First-principles data

* trigonal ordered GaTe$_{0.5}$Se$_{0.5}$ [P3m1, trigonal], biaxially strained by +1.6% in the (0001) plane, cell otherwise fixed: r²SCAN+D3(BJ) mean nearest-neighbour distance 2.508 Å, minimum distance from Ga to its nearest neighbors 2.422 Å, maximum first-shell Ga–neighbour separation r$_{max}$ 2.642 Å
* rhombohedral ordered Sn$_{0.2}$Ge$_{0.1}$Si$_{0.7}$ [R3m, rhombohedral], -3% isotropic strain within the (0001) plane: PBEsol volume per atom 21.9 Å³/atom
* Au7Ag [Pmmm], -0.75% uniaxial strain along [001]: PET-MAD-S 1.6 (machine-learned potential) volume per atom 17.7 Å³/atom
* Sb$_2$SeTe$_2$, 2D sheet, strained +1.5% along both in-plane axes: PBEsol minimum optical phonon frequency ω$_{min}$ at the Γ point (imaginary modes negative) 49.56 cm⁻¹
* AuAg2Bi2 [Cmce], -2.4% biaxial strain in the (100) plane: PBEsol volume per atom 22.1 Å³/atom
* TiRu [Pm-3m], on the lattice of VRu: PBEsol mean nearest-neighbour distance 2.572 Å, average nearest-neighbor distance at the 8-coordinate Ti site 2.572 Å
* trigonal ordered AlSe$_{0.25}$S$_{0.75}$ [P3m1, trigonal]: optB88-vdW effective mass of electrons 0.51 m0
* CaCu5-type Co$_5$Gd, -1.5% [0001] uniaxial strain: PBE mean transverse strain ε$_{trans}$ 0.585 %
* BaSrTiSnO6 [F-43m], -1.5% biaxial strain in the (001) plane: LDA volume per atom 12.3 Å³/atom
* NaLiTa2O6 [Fm-3m]: PBEsol density 6.618 g/cm^3, mean nearest-neighbour distance 2.134 Å, lattice parameter a 7.881 Å, average nearest-neighbor distance at the 12-coordinate Na site 2.787 Å
* orthorhombic FeMg$_3$O$_8$Si$_2$ [Pmc2$_1$, orthorhombic], +0.75% [010] uniaxial strain: r2SCAN lattice parameter a 6.007 Å, length of lattice vector b 4.785 Å, cell length c 10.21 Å, density 3.542 g/cm^3, mean nearest-neighbour distance 1.756 Å, minimum distance from Mg to its nearest neighbors 2.051 Å
* tetragonal C$_2$N$_3$TiZr$_4$ [I4/mmm, tetragonal]: PBEsol theoretical E$_{gap}$ 0.00 eV
* rhombohedral InO$_3$Sc [R32, rhombohedral], +1% isotropic strain within the (0001) plane: mBJ (remark: doubtful: the differences between the cells may be largely numerical noise or rounding) effective mass of electrons 0.48 m0
* LuYO3 [P3m1], +0.5% uniaxial strain along [11-20]: PET-OMat-S (machine-learned potential) volume per atom 13.2 Å³/atom
* orthorhombic ordered Mg$_{0.25}$Zn$_{0.75}$Se [Pmm2, orthorhombic]: PBE+D3(BJ) shear sound speed (polycrystalline) 2.157 km s⁻¹, Debye temperature from elastic wave velocities 249.0 K
* rhombohedral HgK$_4$P$_2$ [R$\bar{3}$m, rhombohedral]: PET-OMAD-S (machine-learned potential) volume per atom 34.7 Å³/atom; vs experimental value: volume 35.78 Å³/atom (diffraction)